{"formula": "2H-WSe2", "case": "(0001)-plane biaxial strain: +1%", "xc": "MACE-MPA-0+D3(BJ) (machine-learned potential)", "cell volume per atom [A^3/atom]": 21, "experimental value": "unstrained WSe2 (P63/mmc): volume = 20.26 Å³/atom (diffraction)"}
{"formula": "Ta2Nb3N5", "sg": "R-3m", "xc": "PBEsol", "formation energy [eV atom⁻¹]": -1.2}